First-principles data

At the r2SCAN level, Ac2 Hf1 Te5 in Pnma shows a formation energy per atom of -1.56 eV atom⁻¹. At the r2SCAN level, CsCl-type CsF in Pm-3m shows a formation energy per atom of -2.78 eV atom⁻¹. In the lab, CsF (Fm-3m) shows a formation enthalpy of -553 kJ/mol (298 K). At the rev-vdW-DF2 level, F4 Hg1 Rb2 in I4/mmm shows a formation energy per atom of -2.26 eV atom⁻¹. According to r2SCAN, Br1 Nb1 O2 in Ama2 has a formation energy per atom of -2.35 eV atom⁻¹. According to r2SCAN, Ca1 H14 La4 in I4/m has a formation energy per atom of -0.69 eV atom⁻¹. According to r2SCAN, Hf1 O4 Rb4 in P-1 has a formation energy per atom of -2.22 eV atom⁻¹. At the r2SCAN+rVV10 level, Al1 Ba1 Pt1 Sr1 in P3m1 shows a formation energy per atom of -0.62 eV atom⁻¹. According to r2SCAN+rVV10, Cu2CdI4 in I-42m has a formation energy per atom of -0.39 eV atom⁻¹. According to optB86b-vdW, tetragonal YOCl has a formation energy per atom of -3.35 eV atom⁻¹. In experiments on it, the formation enthalpy is -1005 kJ/mol (powder, 298 K, solution calorimetry in 4 N HCl). According to r2SCAN+rVV10, O5 Se1 Y2 in Pnma has a formation energy per atom of -2.83 eV atom⁻¹. According to r2SCAN, P1 Pt6 Sn2 in P-62m has a formation energy per atom of -0.30 eV atom⁻¹. According to r2SCAN+rVV10, Ni1 Se36 Sn17 in P-3m1 has a formation energy per atom of -0.43 eV atom⁻¹.